Computed values

siderite (FeCO3) in R-3c; rev-vdW-DF2 (remark: in its own antiferromagnetic order); magnetic moment 0.0 μB per atom
paraelectric antimony sulphoiodide; r2SCAN; electronic permittivity 8.21; vs measured: SbSI (phase not stated): electronic permittivity 10 (along c, 295 K)
Cu3Au-type HfRh$_{3}$; SCAN; magnetic moment 0.0 μB per atom
columbite calcium metaniobate; r2SCAN; volume 13 Å³ per atom; vs measured: volume 12.41 Å³/atom (diffraction)
hexagonal Ti$_{5}$Ge$_{3}$ in P6$_{3}$/mcm, #193; vdW-DF2; formation energy -0.5 eV per atom; vs measured: formation enthalpy -558 kJ/mol (give or take 0.052, by the third law with an estimated entropy, at 298 K, by Knudsen effusion mass spectrometry)
rock-salt samarium(II) sulfide in Fm$\bar{3}$m, #225, 4f in valence; HSEsol; lattice constant a 5.898 Å; vs measured: a = 5.967 Å (rock salt (NaCl type), black phase, 300 K, x-ray diffraction)
spinel nickel(II) chromite in Fd$\bar{3}$m, #227; rev-vdW-DF2; magnetic moment 0.1 μB per atom; vs measured: saturation moment per atom 0.0471 μB (spinel, 4 K)
chalcopyrite ZnGeP2 in I-42d; LDA; elastic constant C33 139 GPa; elastic constant C44 70.1 GPa; elastic constant C66 69.8 GPa
A15 Nb3Al in Pm-3n; revPBE+D3; volume 17 Å³ per atom
D03 triiron silicide; BLYP; magnetic moment 1.3 μB per atom; vs measured: saturation moment per atom 1.2 μB (saturation magnetization)
wurtzite gallium mononitride in P6$_{3}$mc, #186; r2SCAN+D3; volume 11 Å³ per atom; vs measured: volume 11.52 Å³/atom (diffraction)
rock-salt hafnium(IV) carbide in Fm$\bar{3}$m, #225; r2SCANh; isotropic shear modulus 202 GPa; isotropic Young's modulus 477 GPa; isotropic Poisson's ratio 0.181; elastic constant C11 530 GPa; elastic constant C12 109 GPa; elastic constant C13 109 GPa; vs measured: shear modulus 186 GPa (average shear modulus), Young's modulus 410 GPa (reference value at or below room temperature), Poisson's ratio 0.17 (298 K), C11 500 GPa, C12 114 GPa (B1 NaCl, 298 K)